In2GaAlSe6 [P-6m2]
functional: DFT-PBE
bulk modulus: 57 GPa

Co3PtSi4 [R3]
functional: GFN1-xTB (tight binding)
bulk modulus: 146 GPa

Ga4Sb3P [P-43m]
functional: PET-OMAD-S (machine-learned potential)
bulk modulus: 54 GPa

FeSi-type RuSi, under 4.5 GPa
functional: DFT-PBE
bulk modulus: 232 GPa

NiCdIn8 [C222]
functional: PET-OMat-S (machine-learned potential)
bulk modulus: 39 GPa

In5Sb4Bi [I-4m2]
functional: PET-OMAD-S (machine-learned potential)
bulk modulus: 43 GPa

AlF3 [Pm-3m]
functional: PET-OMAD-S (machine-learned potential)
bulk modulus: 127 GPa
measured: AlF3 (R-3c): bulk modulus 53.06 GPa (powder, 295 K, diamond-anvil X-ray diffraction)

TaWC2 [P4/mmm]
functional: DFT-PBEsol
bulk modulus: 367 GPa